First-principles data

Ba3 O4 Sn1 in Pnma | r2SCAN | cell volume per atom: 21.4 Å3/atom
CoAl4 in Cmmm | MS2 | net magnetic moment μ: 0.00 μB per atom
SrCa4O5 in C2/m | HSE06 | calculated electronic band gap: 5.17 eV
β-SnF2 in P212121 | r2SCAN+rVV10 | modulus of rigidity (G): 12 GPa | Young's modulus: 30 GPa; vs experimental value: SnF2 (monoclinic, C2/c): shear modulus 12.06 GPa (single crystal, 293 K, Hill average of single-crystal constants, ultrasonic pulse)
As3 Ga5 Te3 in Pmm2, (132)-oriented surface | r2SCAN+rVV10 | γ_surf: 0.66 J/m^2
Ag2 Be1 Ge1 S4 in I-4 | HSE06 | calculated electronic band gap: 2.69 eV
Al2 Si2 Sr3 in Immm | r2SCAN | cell volume per atom: 28.0 Å3/atom; vs experimental value: volume 26.64 Å³/atom (diffraction)
Se3 Y4 Zn1 in I4/mmm, (100)-oriented surface | r2SCAN | work function φ: 3.14 eV